| Crystal | Space group | Functional | Volume per atom [Å3/atom] | measured |
|---|---|---|---|---|
| CdSe | Fm-3m | DFT-PBE | 23.9 | CdSe (P63mc): volume 28.05 Å³/atom (diffraction) |
| TiWRuIr intermetallic | No. 99 | DFT-r2SCAN | 15.0 | - |